How well do first-principles methods describe LiVO(PO4)·2H2O (Cmce)?

Volume. Calculations give 9.15 Å³/atom with r2SCAN+U. Measurements give 9.20 Å³/atom (223 K, diffraction).